Simulation summary

In2Al2NP3 in Amm2, -3% biaxial strain in the (001) plane | MACE-MPA-0+D3(BJ) (machine-learned potential) | average volume per atom: 19.2 A^3/atom
CuAgB2S2Se2 in C2 | PBEsol | average volume per atom: 16.1 A^3/atom
Nb2GaC in R3m | OFR2 | average volume per atom: 14.2 A^3/atom
B20 CoSi, +2.4% uniaxial strain along [110] | r2SCAN | average volume per atom: 10.6 A^3/atom
Mg2PdAg in Fm-3m | PBEsol | average volume per atom: 16.6 A^3/atom
Rh3PtB4 in C222 | r2SCAN | average volume per atom: 13.1 A^3/atom
BaS2 in Immm, +2.4% biaxial strain in the (010) plane | HSE06 | average volume per atom: 31.4 A^3/atom [lab value: unstrained BaS2 (C2/c): volume 29.04 Å³/atom (diffraction)]
Pd5Au2Cu in I4/mmm | BEEF-vdW | average volume per atom: 16.1 A^3/atom
PdRh2 in Immm | MACE-MPA-0 (machine-learned potential) | average volume per atom: 14.5 A^3/atom
V6NbMo in Amm2 | MACE-MPA-0 (machine-learned potential) | average volume per atom: 14.3 A^3/atom
BaZnGa in P63/mmc | AM05 | average volume per atom: 27.8 A^3/atom
Z-phase TaCrN in P4/nmm | MACE-MPA-0 (machine-learned potential) | average volume per atom: 11.2 A^3/atom
α-cristobalite SiO2 in P41212, +1% biaxial strain in the (001) plane | HSE06 | average volume per atom: 15.6 A^3/atom [lab value: unstrained SiO2 (P41212): volume 14.27 Å³/atom (296 K, diffraction)]
LaYRh2 in Pm | HSE12+SOC | average volume per atom: 22.1 A^3/atom
anti-NiAs-type NbN, -0.8% uniaxial strain along [0001] | SevenNet-l3i5 (machine-learned potential) | average volume per atom: 10.9 A^3/atom [lab value: unstrained NbN (P63/mmc): volume 10.55 Å³/atom (diffraction)]
TiMo2Pt2Al3 in P4mm | MACE-MPA-0 (machine-learned potential) | average volume per atom: 15.0 A^3/atom